Janus SnSSe (P3m1, #156) by LDA -> calculated minimum direct energy gap 1.101 eV
monoclinic SnSiGe (Cm, #8) by r2SCAN -> calculated minimum direct energy gap 0.496 eV
trigonal MoSeTe (P3m1, #156), -1.5% biaxial strain in the (0001) plane by PET-OMat-S+D3(BJ) (machine-learned potential) -> energy relative to the unstrained structure 5.828 meV per atom, mean in-plane stress σ_∥ (positive = tensile) -2.941 GPa
tetragonal SnHfSr₂O₆ (P4/mmm, #123) by PBEsol -> density 6.950 g/cm³, nearest-neighbor distance averaged over all atoms 2.202 Å, a-axis lattice constant 4.090 Å, lattice parameter c 8.121 Å, average distance from the Sn site to its 6 nearest neighbors 2.037 Å
MgCdZn2Te4 (P-4m2) by PBE -> atomic volume 32.4 Å3/atom
tetragonal SnTiPb₂O₆ (P4/mmm, #123), at 8 GPa by PBEsol -> atomic volume 12.3 Å3/atom
GaInSSe, 2D sheet, -0.75% biaxial strain in its plane by PBE -> wavenumber of the lowest-lying optical phonon at the Brillouin zone centre (negative if imaginary) 50.87 cm⁻¹
trigonal Al₃As₂Sb (P3m1, #156), -0.5% biaxial strain in the (0001) plane by r2SCAN -> calculated minimum direct energy gap 0.853 eV
tetragonal SnCe₂SiO₈ (I4̄m2, #119), +1% biaxial strain in the (110) plane by PBE (remark: without LO-TO splitting) -> maximum zone-center phonon frequency (no LO-TO splitting) 816 cm⁻¹
monoclinic MoW₂Nb₂ (C2/m, #12), -1% biaxial strain in the (001) plane by LDA -> N(E) within ~0.2 eV of E_F 0.512 states/eV per atom, energy relative to the unstrained structure 3.784 meV per atom, mean in-plane stress σ_∥ (positive = tensile) -3.441 GPa
rhombohedral ordered GaP₀.₄As₀.₆ (R3m, #160), -4.5% biaxial strain in the (0001) plane by PBEsol -> a-axis lattice constant 3.762 Å, lattice parameter c 49.31 Å, density 5.238 g/cm³, nearest-neighbor distance averaged over all atoms 2.345 Å, minimum first-shell coordination distance d_min of As 2.365 Å, first-shell As bond distance (max.) 2.437 Å
orthorhombic CuAgS (Cmcm, #63), -2.4% biaxial strain in the (010) plane by PBE -> energy relative to the unstrained structure 5.356 meV per atom, mean in-plane stress σ_∥ (positive = tensile) -1.810 GPa
cubic YHF (F4̄3m, #216), at 12 GPa by r2SCAN -> atomic volume 11.8 Å3/atom
tetragonal CrWN (P4/nmm, #129) by PET-OMat-S (machine-learned potential) -> bulk modulus B_0 309 GPa
Cs2LiLaBr6 (Fm-3m), on the lattice of Cs2LiLaI6 by PBEsol -> calculated minimum direct energy gap 3.583 eV
tetragonal ordered MgS₀.₅Se₀.₅ (P4/mmm, #123), +1.5% uniaxial strain along [110], other dimensions held by PBE (remark: without LO-TO splitting) -> maximum zone-center phonon frequency (no LO-TO splitting) 268 cm⁻¹
rhombohedral WHfCSi (R3m, #160), +2% uniaxial strain along [1-100] by MACE-MPA-0 (machine-learned potential) -> atomic volume 14.1 Å3/atom
tetragonal TaSi₂ (I4/mmm, #139) by PBE -> N(E) within ~0.2 eV of E_F 0.280 states/eV per atom, Fermi velocity averaged over the Fermi surface 7.614 10⁵ m/s
tetragonal SnSi₂ (I4/mmm, #139) by GFN1-xTB (tight binding) -> relative energy vs. the P3m1 polymorph 24.04 meV per atom
defect chalcopyrite In₂HgSe₄ by r2SCAN -> calculated band gap 1.04 eV; vs observed: band gap = 1.45 eV
monoclinic NiCoRu (Cm, #8), +2.4% biaxial strain in the (100) plane by PBEsol -> N(E) within ~0.2 eV of E_F 1.385 states/eV per atom, near-E_F spin polarization -14.59 %, maximum atom-resolved spin moment 1.424 μ_B, energy relative to the unstrained structure 13.35 meV per atom, mean in-plane stress σ_∥ (positive = tensile) 7.351 GPa
wurtzite BP (P63mc) by PBEsol -> atomic volume 11.6 Å3/atom; vs observed: BP (F-43m): volume = 11.68 Å³/atom (diffraction)
tetragonal BiNaF₂Cl₂ (P4mm, #99) by PBE -> a-axis lattice constant 4.031 Å, lattice parameter c 6.791 Å, density 5.130 g/cm³, nearest-neighbor distance averaged over all atoms 2.578 Å
hexagonal KO (P6̄2m, #189) by PBEsol -> density 2.577 g/cm³, nearest-neighbor distance averaged over all atoms 2.074 Å, a-axis lattice constant 6.994 Å, lattice parameter c 5.029 Å, average distance from the K site to its 6 nearest neighbors 2.706 Å; vs observed: KO (Cmce): density = 2.4 g/cm³